Computed values

Measurements on Y (P63/mmc) at ambient pressure find a volume of 33.01 Å³/atom (diffraction). yttrium (Y) (Fm-3m, cubic) (at 6 GPa) was studied in PBE, where its volume equals 28.6 Å³/atom.
MgO₇Si₂Sn (C2, monoclinic) was studied in rigid-ion Morse (force field), where its volume equals 11.5 Å³/atom.
hafnium zirconate (HfZrO₄) (I4₁/a, tetragonal) (-1.2% uniaxial strain along [001]) was studied in PBEsol, where its volume equals 10.8 Å³/atom.
Within SevenNet-0 (machine-learned potential), Si₄TaZr (Amm2, orthorhombic) is found to have a volume of 16.0 Å³/atom.
Al2CS (R3m) (-3% biaxial strain in the (0001) plane) was studied in PBEsol, where its volume equals 14.6 Å³/atom.
Within PBEsol, InLiOTe (Pmm2, orthorhombic) (-0.75% biaxial strain in the (001) plane) is found to have a volume of 21.3 Å³/atom.
La2YAlO6 (P3m1) was studied in SCAN, where its volume equals 13.9 Å³/atom.
GaInN₂ (P3m1, trigonal) was studied in revPBE+D3(BJ), where its volume equals 13.4 Å³/atom.
Co₄GeSi₃ (R3, rhombohedral) was studied in GFN1-xTB (tight binding), where its volume equals 11.6 Å³/atom.
AlInSb₂ (R3m, rhombohedral) (at 8 GPa) was studied in SCAN, where its volume equals 28.2 Å³/atom.
GeO₄Ti (Cmmm, orthorhombic) was studied in PBE, where its volume equals 10.3 Å³/atom.
Within PET-OMat-S (machine-learned potential), Ge₂Ru (Fm-3m, cubic) is found to have a volume of 17.5 Å³/atom.
Fe5Co4Ni (P4/mmm) was studied in LDA, where its volume equals 10.6 Å³/atom.
Within PET-OMat-S (machine-learned potential), GaInSb₂ (P3m1, trigonal) (at 0.5 GPa) is found to have a volume of 33.0 Å³/atom.
Within LDA, BeMgO₂ (P3m1, trigonal) (+1% uniaxial strain along [1-100]) is found to have a volume of 9.2 Å³/atom.
When TaC (Fm-3m) is measured, the volume is 11.04 Å³/atom (diffraction). tantalum monocarbide (TaC) (P-62m, hexagonal) was studied in MACE-MPA-0 (machine-learned potential), where its volume equals 12.2 Å³/atom.
Within optB88-vdW, Ge₃Si₅Ta₂W₂ (Pm, monoclinic) is found to have a volume of 15.2 Å³/atom.
Within PBE, Ge₆Si₅Sn (Pm, monoclinic) (+1.6% uniaxial strain along [100]) is found to have a volume of 23.3 Å³/atom.
Measurements on unstrained Cu (Fm-3m) find a volume of 11.83 Å³/atom (diffraction). fcc copper (-1% biaxial strain in the (001) plane) was studied in PET-OMAD-S (machine-learned potential), where its volume equals 11.3 Å³/atom.
Within PET-OMat-S (machine-learned potential), Al₃As₂N (I-4m2, tetragonal) is found to have a volume of 18.2 Å³/atom.
Measurements on NiO (Fm-3m) find a volume of 9.08 Å³/atom (diffraction). nickel monoxide (NiO) (P4/nmm, tetragonal) was studied in rev-vdW-DF2, where its volume equals 10.4 Å³/atom.
AlGa₅P₆ (Pm, monoclinic) (-1.5% biaxial strain in the (001) plane) was studied in PBEsol, where its volume equals 19.7 Å³/atom.
Within PET-MAD-S 1.6 (machine-learned potential), Ta₂TiW₃ (P2/m, monoclinic) (-1.2% biaxial strain in the (100) plane) is found to have a volume of 16.4 Å³/atom.
Within PET-OMat-S (machine-learned potential), In2AsSb (P-4m2) is found to have a volume of 33.0 Å³/atom.